DFT results

Formula	Symmetry	Case	Theory	net magnetization [Bohr magnetons per atom]	measured
monoclinic NiCo₂Ir	No. 11	-	DFT-PBEsol	0.96	-
L10 PtFe	No. 123	-	WC	1.66	net moment 1.7 μB/atom
tetragonal CuCo₂	No. 123	-	LDA (VWN)	1.18	-
tetragonal MnIr	No. 123	+2.4% biaxial strain in the (001) plane	SCAN	0.00	-
monoclinic NiPS₃	No. 12	+1% biaxial strain in the (001) plane	PBE+D3(BJ)	0.00	-
tetragonal Cu₄PtPdCo₂	No. 99	at 10 GPa	LAK	0.51	-
tetragonal Fe₇CuC₂	No. 123	-1% biaxial strain in the (001) plane	DFT (LDA)	1.30	-
orthorhombic CoRhLu	No. 74	-	RPBE	0.28	-
rhombohedral Mn₃CoAg₂O₈	No. 160	-	PBE+U	0.00	-
orthorhombic NiFe₃B₄	No. 44	-	DFT-PBE	0.44	-
rock-salt VO	Fm-3m	+3% biaxial strain in the (110) plane, other dimensions held	AM05	0.00	-
monoclinic MnBr₂	No. 12	at 3 GPa	rev-vdW-DF2	0.00	-